First-principles data

GGA-PBEsol run on BiAuO2 (P63/mmc, #194) finished: formation energy per atom = -0.73 eV/atom
r²SCAN run on Fe2NbSr3S9 (P-3m1, #164) (remark: doubtful) finished: formation energy per atom = -1.21 eV/atom
SOGGA11 run on Hf3As4 (C2/m) finished: formation energy per atom = -1.06 eV/atom
r²SCAN run on Au3Ti4 (I4/mmm, #139) finished: formation energy per atom = -0.42 eV/atom
GGA-PBEsol run on Cu6TiZr2Hf3 (Cmm2, #35) finished: formation energy per atom = -0.14 eV/atom
GGA-PBEsol run on AlCo3Ti2 (P4/mmm, #123) finished: formation energy per atom = -0.51 eV/atom
LDA run on LiPt2 (Fd-3m) finished: formation energy per atom = -0.37 eV/atom
GGA-PBEsol run on CaMg6Pr (P-6m2) finished: formation energy per atom = -0.01 eV/atom
SevenNet-0 (machine-learned potential) run on PdWNb6 (I4/mmm, #139) finished: formation energy per atom = -0.10 eV/atom
LDA run on 1T-phase WSe2 (remark: doubtful: it includes the strain energy of another functional's geometry) finished: formation energy per atom = -0.33 eV/atom [experimental value: WSe2 (P63/mmc): formation enthalpy -190 kJ/mol (at 298 K)]
GGA-PBEsol run on NiFeZr4As2 (Pm, #6) finished: formation energy per atom = -0.83 eV/atom
r²SCAN run on Sr2Zn3Al (P-6m2) finished: formation energy per atom = -0.25 eV/atom
LDA run on C6H14Cl4CoP2 (P21/c, #14) (remark: doubtful: it includes the strain energy of another functional's geometry) finished: formation energy per atom = -0.41 eV/atom
GGA-PBEsol run on Li3PtNb2 (Pmm2, #25) finished: formation energy per atom = 0.15 eV/atom
GGA-PBEsol run on AuPt2Sr6 (P-31m, #162) finished: formation energy per atom = -0.56 eV/atom
AM05 run on Hf4CO (Cmmm) (remark: doubtful: it includes the strain energy of another functional's geometry) finished: formation energy per atom = -1.25 eV/atom
PET-OMAD-S (machine-learned potential) run on Ir2GeB2 (I4/mmm, #139) finished: formation energy per atom = -0.15 eV/atom
r2SCAN+D3(BJ) run on Al2TeSe (P3m1, #156) finished: formation energy per atom = -0.58 eV/atom
r²SCAN run on AlZn4Ca2Si3 (C222, #21) finished: formation energy per atom = -0.25 eV/atom
r²SCAN run on ZrLi4S4 (I-42m, #121) finished: formation energy per atom = -1.54 eV/atom
r²SCAN run on Zn4NiZr5 (P4/mmm, #123) finished: formation energy per atom = -0.31 eV/atom
PET-OMat-S (machine-learned potential) run on RhAuMnHf (F-43m, #216) finished: formation energy per atom = -0.40 eV/atom
r²SCAN run on Ruddlesden-Popper Ba2ZrO4 (I4/mmm) finished: formation energy per atom = -3.43 eV/atom
GGA-PBEsol run on Fe5W (P-62m, #189) (remark: doubtful) finished: formation energy per atom = 0.03 eV/atom
r²SCAN run on MgCa3Ge6 (Pm, #6) finished: formation energy per atom = -0.28 eV/atom
PET-OMAD-S (machine-learned potential) run on Cu2AlGaSe4 (I-4) finished: formation energy per atom = -0.52 eV/atom
PET-OMAD-S (machine-learned potential) run on OsTl2 (Fddd) (remark: doubtful) finished: formation energy per atom = 0.89 eV/atom
r²SCAN run on antiperovskite InSc3N (Pm-3m, #221) finished: formation energy per atom = -1.29 eV/atom
SevenNet-l3i5 (machine-learned potential) run on Sc2FeAl4Si2 (I4/mmm) finished: formation energy per atom = -0.57 eV/atom
PET-OMat-S (machine-learned potential) run on TaVPt2Se8 (P-1) (remark: doubtful: it includes the strain energy of another functional's geometry) finished: formation energy per atom = -0.47 eV/atom
rev-vdW-DF2 run on W2TaS4Se2 (P3m1, #156) finished: formation energy per atom = -0.86 eV/atom
GGA-PBEsol run on MnLaSiN (P4/nmm, #129) finished: formation energy per atom = -1.02 eV/atom